Within r²SCANh, orthorhombic Nd3SbO7 [Cmcm] is found to have an atomic volume of 15 Å^3/atom.
Ba2FeVO5 [I4mm] was studied in r²SCAN+U, where its atomic volume equals 14 Å^3/atom.
Zr2WFe3 [P63/mmc] was studied in PBE, where its atomic volume equals 15 Å^3/atom.
Within r2SCAN, rhombohedral Ni3InAlSe2 [R-3m] is found to have an atomic volume of 16 Å^3/atom.
Within r2SCAN, tetragonal RaWO4 [P4/nbm] (without spin polarization) is found to have an atomic volume of 18 Å^3/atom.
monoclinic LiMn5O10 [Cm] was studied in r²SCAN+U, where its atomic volume equals 12 Å^3/atom.
monoclinic PbGeS3 [P21/c] was studied in r2SCAN, where its atomic volume equals 26 Å^3/atom.
orthorhombic Cs2AgMnCl5 [Pmn21] was studied in r2SCAN, where its atomic volume equals 32 Å^3/atom.
Within r2SCAN, rhombohedral Li4Ni3Cu9 [R32] is found to have an atomic volume of 11 Å^3/atom.
cubic CuBeP [F-43m] was studied in r2SCAN, where its atomic volume equals 13 Å^3/atom.
TbPt2Al [Pnma] was studied in PBE, where its atomic volume equals 19 Å^3/atom.
monoclinic copper(I) perrhenate (CuReO4) [C2/c] was studied in r2SCAN, where its atomic volume equals 12 Å^3/atom.
Ga2SeS [P63mc] was studied in r²SCAN+rVV10, where its atomic volume equals 23 Å^3/atom.
Measurements on LuTaO4 (P2/c) find a volume of 11.92 Å³/atom (diffraction). orthorhombic lutetium tantalate (LuTaO4) [Pnc2] was studied in r²SCANh, where its atomic volume equals 12 Å^3/atom.
Within r²SCAN+rVV10, monoclinic AuAsSe [P21/c] is found to have an atomic volume of 24 Å^3/atom.
Measurements on BaZnSi (P63/mmc) find a volume of 26.90 Å³/atom (diffraction). Within r²SCAN+rVV10, hexagonal BaZnSi [P63/mmc] is found to have an atomic volume of 27 Å^3/atom.
rhombohedral Tl3SbTe3 [R3m] was studied in HSEsol, where its atomic volume equals 35 Å^3/atom.
Experimentally, LiAlO2 (P41212) has a volume of 10.52 Å³/atom (diffraction). Within PBE0, α-lithium aluminate is found to have an atomic volume of 8 Å^3/atom.
When YSe (Fm-3m) is measured, the volume is 23.19 Å³/atom (diffraction). Within PBE, B1 yttrium monoselenide is found to have an atomic volume of 24 Å^3/atom.
tetragonal BaCa2 [I4/mmm] was studied in r2SCAN, where its atomic volume equals 51 Å^3/atom.
rhombohedral MnTcBr6 [R-3] was studied in r²SCAN+U, where its atomic volume equals 27 Å^3/atom.
Within r2SCAN, tetragonal Pd5InSe [P4/mmm] is found to have an atomic volume of 17 Å^3/atom.
tetragonal K2MoF5 [P4/mmm] was studied in r²SCAN+U, where its atomic volume equals 19 Å^3/atom.
orthorhombic LaZn2Ga2 [Imm2] was studied in r2SCAN, where its atomic volume equals 19 Å^3/atom.
Within r2SCAN, Hf3Ti2Pt3C [Cmcm] is found to have an atomic volume of 17 Å^3/atom.
orthorhombic LaPtAl [Pbcm] was studied in r2SCAN, where its atomic volume equals 22 Å^3/atom.
Within HSE06, orthorhombic PtGa2MoO6 [Cmmm] is found to have an atomic volume of 10 Å^3/atom.
In the lab, BaNb2O6 (P21/c) shows a volume of 13.86 Å³/atom (diffraction). Within r2SCAN, trigonal barium metaniobate (BaNb2O6) [P-3c1] (without spin polarization) is found to have an atomic volume of 16 Å^3/atom.
Within r2SCAN, orthorhombic CaMn2Ga2 [Immm] is found to have an atomic volume of 19 Å^3/atom.
cubic ScNi4Rh [F-43m] was studied in PBEsol, where its atomic volume equals 12 Å^3/atom.
Within optB86b-vdW, rhombohedral rhodium oxyhydroxide (RhO(OH)) [R3m] is found to have an atomic volume of 9 Å^3/atom.
rhombohedral NaLuHf2O6 [R3] was studied in r²SCAN+rVV10, where its atomic volume equals 13 Å^3/atom.